Within r²SCANh, Hg₂SeTe [P3m1, trigonal] (lattice fixed to that of Cd₂SeTe) (remark: doubtful: the k-mesh, or the interpolation on it, may be too coarse) is found to have a theoretical lowest direct bandgap of 0.237 eV. Cs₂SrCo₂F₈ [R-3m, rhombohedral] was studied in PBE+U, where its atomic volume equals 20.0 Å³ per atom. Cs4TiGeCl12 [R-3m] (at 4 GPa) was studied in DFT (PBE) (remark: doubtful), where its hole eff. mass (directional harmonic avg.) equals 1.473 mₑ. Within DFT (LDA), zinc-blende GaN is found to have an isotropic Poisson ratio (VRH) of 0.268, a Vickers hardness (empirical model) of 16.77 GPa, a longitudinal acoustic velocity (polycrystalline average) of 7.473 km/s, a shear sound speed (polycrystalline) of 4.209 km/s and a θ_D^el of 625.1 K. Experimentally, it has a Knoop hardness of 1830 kgf/mm² (zincblende). Experimentally, GaN (P63mc) has a longitudinal speed of sound of 7.799 km/s (single crystal, average of measured single-crystal elastic constants) and a transverse speed of sound of 4.444 km/s (single crystal, average of measured single-crystal elastic constants). Experimentally, GaN (wurtzite, P63mc) has a Poisson's ratio of 0.23 and a Debye temperature of 600 K. A sheet of SnSb2S2Te2 (+0.5% biaxial strain in its plane) was studied in DFT (PBEsol), where its lowest ω_opt(Γ) (< 0 if imaginary) equals 31.52 1/cm. InBNP [Pmm2, orthorhombic] was studied in r²SCAN+rVV10, where its atomic volume equals 17.7 Å³ per atom. 4H-SiC [P6₃mc, hexagonal] (initialized in form 1 of P63mc) was studied in non-SCC DFTB (tight binding), where its energy relative to the R3m phase equals 2.17 meV per atom. InAl3N2P2 [Pm] (on the lattice of GaAl3N2P2) was studied in DFT (PBE), where its ⟨d_NN⟩ equals 2.040 angstrom and its mean distance between the indium site and the 2 closest atoms equals 2.158 angstrom. GeO₂ [C2/c, monoclinic] (-0.5% biaxial strain parallel to (001)) was studied in DFT (PBEsol) (remark: doubtful), where its hole eff. mass (directional harmonic avg.) equals 5.411 mₑ. Within GFN1-xTB (tight binding), AgCdC₁₂ [P6/mmm, hexagonal] is found to have a D(E) averaged from about 0.4 eV below to about 0.4 eV above E_F of 0.172 states/eV per atom. Sn₂S₃Se [P3m1, trigonal] (P = 1 GPa) was studied in HSE06@PBE, where its theoretical energy gap equals 1.22 eV. Within DFT (LDA), GaAlN₂ [Pmc2₁, orthorhombic] is found to have a theoretical lowest direct bandgap of 3.199 eV.